DFT results

At the MEAM (force field) level, Fe4CoNi3 (P4mm) shows a bulk modulus B_0 of 181 GPa.
According to PBEsol, Ga2InP3 (P3m1, #156) has a calculated min. direct gap of 0.919 eV.
At the PBEsol level, F4MnNi (Cmmm, #65) (remark: doubtful) shows a direction-averaged hole mass m_h (harmonic mean) of 2.836 mₑ.
According to r2SCAN, Ca2NiB6O12 (R-3) has a net spin moment of 0.1 μB per atom.
According to PBE, Al3Cu2Ni (P-3m1, #164) has a volume per atom of 13 Å^3/atom.
At the r2SCAN level, GeNi3Si2 (Pm, #6) (uniaxial strain ε = -2% along [001]) (remark: doubtful: the k-mesh, or the interpolation on it, may be too coarse) shows an E_strained − E_unstrained of 0.989 meV atom⁻¹ and a uniaxial stress (tension positive) of 0.185 GPa.
At the PBE level, KNaNb2O6 (R3m) shows an E_form of -2.5 eV atom⁻¹.
According to LDA, Al2Mn2PbSi (P4mm, #99) (antiferromagnetic order between adjacent (100) planes) has an electronic density of states near the Fermi level (within about 0.4 eV) of 0.995 states/eV per atom, a maximum spin magnetic moment on a single atom of 0.000 Bohr magnetons and an energy relative to the FM-initialized state of 43.98 meV per Mn atom.
At the PBEsol level, Cs6ZnSnTe6 (Cm) (remark: doubtful) shows an effective mass of electrons of 0.52 mₑ.
According to PET-OMat-S (machine-learned potential), Au3Zn (Pm-3m, #221) has a bulk modulus B_0 of 125 GPa.
According to PBE, TaW6 (I4/mmm, #139) (remark: without LO-TO splitting) has a maximum zone-center phonon frequency (no LO-TO splitting) of 207 cm-1.
At the PBEsol level, NbO6Sr2Ti (P4/mmm, #123) ((110)-plane biaxial strain: -0.8%) shows a lattice strain Δd/d_0 of the (110) planes of 0.617 %.
At the PBEsol level, ScGaO3 (R3c) (remark: without LO-TO splitting) shows a maximum zone-center phonon frequency (no LO-TO splitting) of 643 cm-1.
According to PBE, CaF2-type NiSi2 (+1.5% shear deformation between [001] and [110]) has a calculated VBM–CBM gap of 0.0 eV.
In the lab, GeS (Pnma) shows a bulk modulus of 40.7 GPa (alpha-SnS type). At the rVV10 level, α-GeS shows a bulk modulus B_0 of 30 GPa.
At the PET-MAD-S 1.6 (machine-learned potential) level, V2W3 (C2/m, #12) (+3.6% [001] uniaxial strain, lateral dimensions fixed) shows an E_strained − E_unstrained of 20.00 meV atom⁻¹ and a uniaxial stress (tension positive) of 11.50 GPa.
According to HSE06, Li2S4ScY (C2/m, #12) (same cell size and shape as Li2ScBiS4) has a calculated min. direct gap of 2.963 eV.
When CuO2Sc (P63/mmc) at ambient pressure is measured, the volume is 12.79 Å³/atom (300 K, diffraction). According to PBEsol, 2H-CuO2Sc (P6_3/mmc, #194) (at a pressure of 3 GPa) has a volume per atom of 12 Å^3/atom.
According to SevenNet-0 (machine-learned potential), Cu2NbTi (P4mm, #99) (remark: without LO-TO splitting) has a maximum zone-center phonon frequency (no LO-TO splitting) of 238 cm-1.
According to rev-vdW-DF2, PtS4Se2Ti2 (P-3m1, #164) has an E_form of -1.0 eV atom⁻¹.
At the PET-OMAD-S (machine-learned potential) level, an isolated sheet of BiSbSnTe4 (biaxial in-plane strain ε = -1.5%) shows a lowest optical phonon frequency at Γ (imaginary shown as negative) of 28.62 cm-1.
According to MACE-MPA-0 (machine-learned potential), AsB3PSb (Imm2, #44) has a lowest optical phonon frequency at Γ (imaginary shown as negative) of 118.4 cm-1.
Measurements on unstrained AlLaO3 (R-3c) find a volume of 10.85 Å³/atom (diffraction). According to PBEsol, rhombohedral AlLaO3 (R-3c, #167) (uniaxial strain ε = +3% along [0001]) has a volume per atom of 11 Å^3/atom.
According to PBE+U, Co2F9K3Ni (R-3m, #166) has a unit-cell parameter a of 5.909 Å and a c lattice constant of 22.46 Å.